First-principles data

Within PET-MAD-S 1.6 (machine-learned potential), Ti₈SnGeN₄O₂ (Imm2) (-2.4% biaxial strain in the (001) plane) is found to have a volume of 11.3 A^3/atom.

Within r2SCAN+D3(BJ), Po₃Sb₂ (R3̄m) is found to have a volume of 34.4 A^3/atom.

InCrGaF₆ (C2) was studied in HISS, where its volume equals 17.1 A^3/atom.

Within r2SCAN, ZrPdAuIn (F4̄3m) is found to have a volume of 18.6 A^3/atom.

Within PET-OMat-S (machine-learned potential), copper germanium sulfide (Cu₂GeS₃) (Imm2) is found to have a volume of 18.8 A^3/atom.

Within HSE06, MoOs₃ (Pmmn) is found to have a volume of 14.2 A^3/atom.

Within PBEsol, Y4Co4Ga (C2/m) is found to have a volume of 18.3 A^3/atom.

Within PET-OMat-S (machine-learned potential), Ti₅Pt₄Au (P4/mmm) is found to have a volume of 15.8 A^3/atom.

Within PBEsol, ScHf2Fe9 (R-3m) is found to have a volume of 13.0 A^3/atom.

UIrGa₅ (P4/mmm) (+1% uniaxial strain along [100]) was studied in SevenNet-0 (machine-learned potential), where its volume equals 18.3 A^3/atom. Experiment gives unstrained UIrGa5 (P4/mmm) a volume of 17.96 Å³/atom (diffraction).

Ni2Pd4Cu3Sn3 (P3m1) was studied in PET-OMat-S (machine-learned potential), where its volume equals 15.1 A^3/atom.

Within MACE-MPA-0 (machine-learned potential), VGeO₄ (I4̄) (remark: doubtful: it relaxed to a cell whose proportions differ from the given one's by over 8%) is found to have a volume of 20.5 A^3/atom.

Within r2SCAN, indium monosulfide (InS) (Pnnm) (+1% uniaxial strain along [001]) is found to have a volume of 24.9 A^3/atom. When unstrained InS (Pnnm) is measured, the volume is 23.29 Å³/atom (diffraction).

InZnBi (Cm) was studied in PBEsol, where its volume equals 24.8 A^3/atom.

Sc₂In (I4/mmm) was studied in PBEsol, where its volume equals 22.4 A^3/atom.

Within PBEsol, Ni₂Ag₂In₅Bi (P3m1) (+3% biaxial strain in the (0001) plane) is found to have a volume of 21.1 A^3/atom.

Within PET-OMat-S (machine-learned potential), LiBaYICl₅ (P1) is found to have a volume of 31.8 A^3/atom.

Within rVV10, C₁₀Br₂₂ (P1̄) (-1.6% biaxial strain in the (100) plane) is found to have a volume of 24.1 A^3/atom.

NiS2 (P63mc) (-2.4% uniaxial strain along [11-20]) was studied in rVV10, where its volume equals 16.7 A^3/atom. Experimentally, unstrained NiS2 (Pa-3) has a volume of 15.24 Å³/atom (135 K, diffraction).

Within PET-MAD-S 1.6 (machine-learned potential), sodium bismuth tungstate (NaBiW₂O₈) (C2/m) is found to have a volume of 13.3 A^3/atom.

Within PBEsol, BaCuO2 (P4/nmm) (remark: doubtful) is found to have a volume of 14.4 A^3/atom.

CrVO4-type GaPO4 (Cmcm) was studied in MS1, where its volume equals 10.5 A^3/atom. In experiments on GaPO4 (P3121), the volume is 12.74 Å³/atom (293 K, diffraction).

Within MEAM (force field), MnFe3 (Pmma) (+1.5% uniaxial strain along [100]) is found to have a volume of 11.9 A^3/atom.

Mn₁₂Ge₅ (R32) was studied in PBEsol (remark: doubtful), where its volume equals 12.0 A^3/atom.

Within MACE-MPA-0 (machine-learned potential), IrPtGe2Si2 (R-3m) is found to have a volume of 17.0 A^3/atom.

Sn₃SiS₄Se₄ (P2/m) (+1.5% biaxial strain in the (100) plane) was studied in rev-vdW-DF2, where its volume equals 24.1 A^3/atom.

Within PET-OMat-S (machine-learned potential), Y5ScSb6 (C2/m) (+0.75% biaxial strain in the (001) plane) is found to have a volume of 29.4 A^3/atom.

TaMo6 (I4/mmm) was studied in HSE06, where its volume equals 15.7 A^3/atom.

Sb₂Se₂S (R3m) was studied in vdW-DF-cx, where its volume equals 26.1 A^3/atom.

Within PBEsol, SnGe₅S₆ (P2/m) is found to have a volume of 19.8 A^3/atom.

TiP (Fm-3m) was studied in HSE12s, where its volume equals 15.0 A^3/atom.

Within PBEsol, AgInTe2 (P3m1) is found to have a volume of 33.2 A^3/atom. Experiment gives AgInTe2 (I-42d) a volume of 33.02 Å³/atom (diffraction).